DFT results

| Compound | Space group | expt. | Functional | Remark | Calculated VBM–CBM gap [eV] |
|---|---|---|---|---|---|
| PbPtO2 | Imma | - | DFT-HSE06 | - | 1.1 |
| LaAg2 | P6/mmm | - | DFT-r2SCAN | - | 0.0 |
| CsCu3CdF12 | R-3m | - | DFT-HSE06 | - | 2.7 |
| NaBaYF6 | P-6 | - | DFT-r2SCAN | - | 7.7 |
| Gd(OH)3·H2O | Pmn2_1 | - | r2SCAN+rVV10 | - | 5.1 |
| LuHO | P4_2/mmc | - | r2SCAN+rVV10 | - | 3.0 |
| BaPb2Cl6 | P3 | - | G0W0 with spin-orbit coupling | - | 5.0 |
| YCuSi | P6_3/mmc | - | DFT-PBE | - | 0.0 |
| half-Heusler MnNiSb | F-43m | band gap 0 eV (C1_b half-Heusler, metallic, no gap) | DFT-r2SCAN | - | 0.0 |
| LaO2 | Pa-3 | - | DFT-PBE | - | 0.6 |
| Lu2ZnTiO6 | R3 | - | DFT-HSE06 | - | 5.1 |
| NaSnP | P63mc | optical gap 0.95 eV (from a Tauc plot for an indirect gap, at an unstated temperature, by diffuse reflectance) | GW (G₀W₀@HSE06) | - | 1.4 |
| LiEu2RhN2 | Pmmm | - | DFT-r2SCAN | - | 0.0 |
| BaAg2SiSe4 | I-42m | band gap 1.83 eV (tetragonal) | DFT-HSE06 | - | 1.2 |
| Cs2KP | P6_3/mmc | - | DFT-HSE06 | - | 0.8 |
| Ba3Ge7S17 | P1 | - | HSEsol | - | 2.7 |
| Cu2CdHfTe4 | P-42m | - | DD-r2SCANH with spin-orbit coupling | - | 2.5 |
| ZnGeN2 | I-42d | ZnGeN2 (orthorhombic, Pna21): band gap 3.3 eV | HSEsol | - | 3.1 |
| vacancy-ordered double perovskite Cs2HfBr6 | - | - | DFT-HSE06 | - | 4.4 |
| Li2PtH4 | I4/mmm | - | r2SCANh | - | 2.9 |
| NdZn5 | P6/mmm | - | DFT-r2SCAN | 4f levels left out | 0.0 |
| RbNiCl3 | Pm-3m | - | DFT-HSE06 | - | 3.5 |
| LuTeF | Pnma | - | DFT-HSE06 | - | 2.5 |
| Li4PtAs2 | Pnnm | - | DFT-r2SCAN | - | 0.6 |
| SrGe2S5 | Cm | - | DFT-HSE06 | - | 3.3 |
| CsTl3F4 | Pmc2_1 | - | G0W0 with spin-orbit coupling | - | 5.1 |
| TlOF | P4/nmm | - | DFT-HSE06 | - | 0.0 |
| CsCuO | Cmcm | - | an optimally tuned hybrid with spin-orbit coupling | - | 3.1 |
| Ba2YGaTe5 | Ima2 | Ba2YGaTe5 (Cmc21): band gap 1.08 eV (powder, diffuse reflectance) | DFT-HSE06 | - | 1.8 |
| LuSBr | Pmmn | - | DFT-r2SCAN | - | 3.3 |
| Ba2AuO2Cl | R-3m | - | DD-r2SCANH with spin-orbit coupling | - | 4.5 |
| KAgV2O6 | C2/c | - | DFT-HSE06 | - | 3.5 |